ordered Ge2.5Si2.5C (Cm) / PET-OMat-S (machine-learned potential) / mean atomic volume 17.9 A^3/atom
C2N2 (Pbca), P = 2 GPa / r²SCAN+D3(BJ) / mean atomic volume 13.7 A^3/atom
BaLaBiZrO6 (R3) / PBEsol / mean atomic volume 16.3 A^3/atom
Cu2HgTiS4 (I-42m) / r2SCAN / mean atomic volume 20.2 A^3/atom
cinnabar CdTe / r2SCAN / mean atomic volume 31.2 A^3/atom [expt.: CdTe (F-43m): volume 34.01 Å³/atom (diffraction)]
Ge5Si3C6 (Cm), +2% biaxial strain in the (001) plane / PET-OMat-S (machine-learned potential) / mean atomic volume 13.4 A^3/atom
Co3Pt2PdNi2 (Pmmm), +2.4% axial strain in the [001] direction / MACE-MPA-0 (machine-learned potential) / mean atomic volume 13.0 A^3/atom
Ni3AgCu2 (P3m1) / EAM (force field) / mean atomic volume 12.5 A^3/atom
TiMoMn4 (F-43m), (001) in-plane biaxial strain of -1.6% / PBEsol / mean atomic volume 12.0 A^3/atom
TiWO5 (Amm2), -2% biaxial strain in the (010) plane / PBEsol / mean atomic volume 12.6 A^3/atom
PbGe14Si (P3m1) / GFN1-xTB (tight binding) / mean atomic volume 25.1 A^3/atom
TiSi2O6 (C222), P = 5 GPa / PBEsol / mean atomic volume 15.1 A^3/atom
MgIn2Se4 (I-4) / LAK / mean atomic volume 29.9 A^3/atom
Cs2KSnOF5 (I4mm), -2.4% axial strain in the [110] direction / PBEsol / mean atomic volume 19.2 A^3/atom
Hg2SO4 (P2/c) / MACE-MPA-0+D3(BJ) (machine-learned potential) / mean atomic volume 17.3 A^3/atom [expt.: volume 16.61 Å³/atom (diffraction)]
SrPtGe3 (I4mm), (001) in-plane biaxial strain of -4.5% / rev-vdW-DF2 / mean atomic volume 20.6 A^3/atom